First-principles data

The (110) surface of beta-Sn [I41/amd] (8.4 Å film) was studied in PET-MAD-S 1.6 (machine-learned potential), where its surface energy equals 0.6 J/m2. In experiments on Sn (I41/amd), the mean surface energy is 0.68 J/m² (solid at melting point).
A sheet of GeSe2 [P-3m1] (3 layers) was studied in PBE+D3(BJ), where its work function equals 5.5 eV.
Within GGA-PBEsol, a (112̄0)-oriented surface of rhombohedral CdZnSSe [R3m] (10.0 Å thick film) is found to have a mean distance to the nearest neighbour of 2.388 Å, a distance between the film's outermost nuclei of 8.864 Å and a shortest distance between two atoms of 2.280 Å.
A sulfur atom occupying a phosphorus lattice site (4-fold site) in tetragonal Cu₄TiP₂As₂ [P4/mmm] (1 in every 8 substituted) was studied in GGA-PBEsol, where its density of states within about 0.4 eV of the Fermi level equals 0.537 states/eV per atom.
A (010)-oriented surface of orthorhombic PtPdSi₂ [Pmc2₁] (18.0 Å thick film) was studied in GGA-PBE, where its work function equals 4.7 eV.
A (010)-oriented surface of monoclinic NbVO₅ [Cm] (7.4 Å thick film) was studied in LDA, where its ionization potential equals 7.2 eV.
A neutral Zr vacancy in HfZrN2 [P-6m2] (36-atom cell) was studied in GGA-PBE, where its density of states within about 0.4 eV of the Fermi level equals 0.254 states/eV per atom.
Within PET-OMat-S (machine-learned potential), cubic Pb₄Se₃S [Pm3̄m] is found to have an elastic Debye temperature of 187.8 K.
Within PET-MAD-S 1.6 (machine-learned potential), rhombohedral MgAg [R3̄m] is found to have a bulk modulus of 53 GPa. In experiments on MgAg (Pm-3m), the bulk modulus is 66.2 GPa (single crystal, 250 K, adiabatic).
Within PBE+D3(BJ), a sheet of rhombohedral GaTe [R3m] (3-layer-thick film) is found to have a cleavage energy of 0.3 J/m2.
Within BLYP, orthorhombic Ta₂NbN₃ [Pmc2₁] is found to have a density of states within about 0.4 eV of the Fermi level of 0.128 states/eV per atom.
Within GGA-PBE, B2 AuZn is found to have a lattice constant a of 3.187 Å, a density of 13.46 g/cm³, a mean distance to the nearest neighbour of 2.760 Å and a mean distance from Au to its 8 nearest neighbours of 2.760 Å. Experimentally, it has a = 3.15 Å (β' cP2).
A (112̄0)-oriented surface of rhombohedral Hf₂Zr₂N₃ [R3m] (6.4 Å thick film) was studied in GGA-PBE, where its work function equals 3.4 eV.
Within GGA-PBEsol, neutral gallium on the arsenic site in orthorhombic GaAlPAs [Pmm2] (cell size N_atoms = 32) (remark: doubtful) is found to have a calculated widest gap near the Fermi level of 0.206 eV.
Within PBE+D3, trigonal SrInAl₂Sb [P3m1] is found to have a density of states within about 0.2 eV of the Fermi level of 0.314 states/eV per atom.
monoclinic SnGeTe₂ [Cm] was studied in GGA-PBEsol, where its volume equals 28 Å³/atom.
Within GGA-PBEsol, a (0001)-oriented surface of t-Te (9.9 Å thick film) is found to have a calculated band gap of 0.0 eV. As measured, bulk Te (P3221) has a band gap of 0.33 eV.
Within WC, HfSiS [P4/nmm] (remark: doubtful: it includes the strain energy of another functional's geometry) is found to have a formation energy of -1.3 eV/atom.
A neutral O vacancy (site 6 of 6) in Mg3CdZn2O6 [P3m1] (36-atom cell, from the pure elements) was studied in GGA-PBE, where its formation energy equals 4.3 eV.
Within HSE06@PBE, tetragonal MgTaNbO₆ [P4̄2₁m] is found to have a calculated smallest direct gap of 4.380 eV.
Within PW91, As substituting for S in a sheet of MoSSe (14.3% As) (remark: doubtful: the moment doesn't fit the electron count, so bands are partly filled on this k-mesh) is found to have a net spin moment of the cell of 0.559 μB and a largest spin moment on one atom of 0.071 μB.
A sheet of rhombohedral SbGaSe₂Te [R3m] (1-layer slab) was studied in PBE+D4 (remark: doubtful), where its electron affinity equals 4.2 eV.
A (100)-oriented surface of orthorhombic SiO₂ [Pna2₁] (5.1 Å thick film) was studied in non-SCC DFTB (tight binding), where its surface energy equals 0.9 J/m2. When SiO2 (amorphous, fused silica) is measured, the mean surface energy is 0.3 J/m² (approximate, solid-vapour).
monoclinic NaLi₃C₂O₆ [C2/m] was studied in HSE06@PBE, where its calculated band gap equals 5.8 eV.